{"compound": "monoclinic ZnCdSeTe", "space_group": "Pm", "system": "(001)-plane biaxial strain: -1%", "method": "PBEsol+D3", "harmonic mean of the directional hole effective masses [m0]": 0.195}
{"compound": "tetragonal thallium tetrafluoroaluminate", "space_group": "P4/mmm", "system": "ε_[001] = +1.5%, uniaxial", "method": "PET-OMAD-S (machine-learned potential)", "elastic strain energy [meV/atom]": 0.681, "stress along the uniaxial loading direction (positive for tension) [GPa]": 1.054}
{"compound": "tetragonal Bi2Ba3O6", "space_group": "I4/mmm", "method": "rSCAN", "remark": "doubtful: it includes the strain energy of another functional's geometry", "formation energy [eV/atom]": -2.19}
{"compound": "TaNb2VO10", "space_group": "Pm", "system": "-1.5% biaxial strain in the (001) plane", "method": "GGA-PBEsol", "lattice parameter a [Å]": 3.866, "cell parameter along the b axis [Å]": 3.716, "lattice parameter c [Å]": 12.81, "mass per unit volume [g/cc]": 5.213, "average nearest-neighbour interatomic distance [Å]": 1.831, "minimum first-shell distance around V [Å]": 1.608}
{"compound": "InTlTe", "space_group": "Pnma", "method": "GGA-PBEsol", "mass per unit volume [g/cc]": 8.425, "average nearest-neighbour interatomic distance [Å]": 3.219, "lattice parameter a [Å]": 6.652, "cell parameter along the b axis [Å]": 5.599, "lattice parameter c [Å]": 9.458, "mean distance d_avg of the 4 nearest atoms from the In site [Å]": 3.226}
{"compound": "rhombohedral AlGa2In2P5", "space_group": "R3m", "method": "SCAN", "harmonic mean of the directional hole effective masses [m0]": 0.245}
{"compound": "orthorhombic Ni4Co2FeMn", "space_group": "Pmm2", "system": "ε_[100] = +1%, uniaxial", "method": "GGA-PBE", "volume per atom [Å³ per atom]": 11.3}
{"compound": "tetragonal PbZrSr2O6", "space_group": "P4mm", "method": "GGA-PBE", "remark": "doubtful", "harmonic mean of the directional hole effective masses [m0]": 1.828}
{"compound": "LiLaSnP2", "space_group": "Pmmm", "system": "on the lattice of LiLaPbP2", "method": "GGA-PBE", "average nearest-neighbour interatomic distance [Å]": 2.725, "mean distance d_avg of the 8 nearest atoms from the Sn site [Å]": 2.938}
{"compound": "rhombohedral Sn2Ge5C", "space_group": "R3m", "method": "DFT-LDA", "bulk modulus [GPa]": 76}
{"compound": "rhombohedral Mo2WV2C5", "space_group": "R-3m", "method": "GGA-PBEsol", "mass per unit volume [g/cc]": 9.253, "average nearest-neighbour interatomic distance [Å]": 2.113, "lattice parameter a [Å]": 3.003, "lattice parameter c [Å]": 37.06, "mean distance d_avg of the 6 nearest atoms from the Mo site [Å]": 2.161}
{"compound": "Co3Pt2Cu3", "space_group": "P4mm", "system": "-1% biaxial strain in the (001) plane", "method": "GGA-PBEsol", "lattice parameter a [Å]": 3.609, "lattice parameter c [Å]": 7.355, "mass per unit volume [g/cc]": 13.13, "average nearest-neighbour interatomic distance [Å]": 2.508, "minimum first-shell distance around Co [Å]": 2.441, "largest Co–ligand distance in the first coordination shell [Å]": 2.676}
{"compound": "rock-salt vanadium carbide", "space_group": "Fm-3m", "system": "at 20 GPa", "expt.": "VC (Fm-3m) at ambient pressure: volume 9.14 Å³/atom (diffraction)", "method": "MS2", "volume per atom [Å³ per atom]": 8.4}
{"compound": "tetragonal AlInLi2Se4", "space_group": "I-4", "method": "r²SCAN", "remark": "doubtful: it includes the strain energy of another functional's geometry", "formation energy [eV/atom]": -1.17}
{"compound": "triclinic TiSi2GeO8", "space_group": "P-1", "method": "GGA-PBEsol", "harmonic mean of the directional hole effective masses [m0]": 1.464}
{"compound": "1T-titanium diselenide", "system": "at 4 GPa", "method": "vdW-DF-C09", "remark": "without LO-TO splitting", "highest Γ-point phonon frequency [cm-1]": 327}
{"compound": "orthorhombic AlAgKF5", "space_group": "Pmmm", "system": "under +3.38% shear between [001] and [100]", "method": "r²SCANh", "calculated direct band gap [eV]": 4.892}
{"compound": "trigonal Al2InScN4", "space_group": "P3m1", "system": "-2.25% biaxial strain parallel to (11-20), zero out-of-plane strain", "method": "GGA-PBE", "CBM effective mass [m0]": 0.30}
{"compound": "inverse perovskite InLa3N", "system": "at 1 GPa", "expt.": "InLa3N (Pm-3m) at ambient pressure: a = 5.11 Å (experimental value quoted from Zhao et al.); InLa3N (cubic, Pm-3m) at ambient pressure: density 6.821 g/cm³ (calculated from X-ray lattice parameter)", "method": "GGA-PBE", "lattice parameter a [Å]": 5.118, "mass per unit volume [g/cc]": 6.758, "average nearest-neighbour interatomic distance [Å]": 2.771}
{"compound": "tetragonal HfTiPb2O6", "space_group": "P4/mmm", "method": "GGA-PBE", "remark": "doubtful", "volume per atom [Å³ per atom]": 13.5}
{"compound": "rhombohedral AlInPAs", "space_group": "R3m", "system": "(0001)-plane biaxial strain: -1%", "method": "PET-OMAD-S+D3(BJ) (machine-learned potential)", "remark": "without LO-TO splitting", "highest Γ-point phonon frequency [cm-1]": 406}
{"compound": "orthorhombic ordered Si0.5Ge0.5", "space_group": "Pmm2", "expt.": "Si0.5Ge0.5 (diamond-type random alloy, Fd-3m): highest zone-centre phonon 490 cm⁻¹ (film, 300 K, Raman scattering)", "method": "DFT-LDA", "remark": "without LO-TO splitting", "highest Γ-point phonon frequency [cm-1]": 477}
{"compound": "tetragonal Ni9Fe2Mn", "space_group": "P4/mmm", "system": "(110)-plane biaxial strain: +3%", "method": "GGA-PBE", "average DOS within approximately ±0.4 eV of the Fermi level [states/eV per atom]": 0.844, "spin polarization near E_F [%]": -40.08, "largest local spin magnetic moment μ_spin [Bohr magnetons]": 3.330}
{"compound": "rhombohedral SnZnS3", "space_group": "R3c", "method": "PBE+D3(BJ)", "volume per atom [Å³ per atom]": 20.0}